Computed values

We ran linear response in r²SCAN on tetragonal PdBi2 and found that its electron-phonon interaction constant λ is 1.25. In the lab, PdBi2 (alpha, monoclinic centrosymmetric, C2/m) shows an electron–phonon coupling constant of 0.54 (single crystal, by McMillan's formula, heat capacity with McMillan analysis).

When tetragonal Li2CuAlSi2 in P-4m2 (spin-orbit: if heavy) is calculated with linear response in r²SCAN, the electron-phonon interaction constant λ is 0.35.

When orthorhombic Ti2VC3 in Immm is calculated with linear response in r²SCAN, the electron-phonon interaction constant λ is 0.54.

When orthorhombic Mo4Zn5Ga5 in Cmmm (spin-orbit: if heavy) is calculated with linear response in r²SCAN, the electron-phonon interaction constant λ is 0.49.